Computed values

* SrS2O6 (space group R3): r2SCAN+D3(BJ) volume 19 A^3/atom
* PtNi2Si4 (space group R-3m): PET-OMat-S (machine-learned potential) volume 14 A^3/atom
* CuNb2O6 (space group P-1): PBEsol (remark: not the ground state) volume 12 A^3/atom [lab value: CuNb2O6 (Pbcn): volume 11.26 Å³/atom (diffraction)]
* FeCoNi2 (space group P-3m1): MEAM (force field) volume 11 A^3/atom
* Li2SeI6 (space group R-3): r2SCAN+D3(BJ) volume 33 A^3/atom
* Cs2LiCrBr6 (space group P-3m1): r2SCAN volume 32 A^3/atom
* NiCuZnAl (space group P4mm): r2SCAN+rVV10 volume 12 A^3/atom
* ZnGeTe (space group P3m1): r2SCAN volume 23 A^3/atom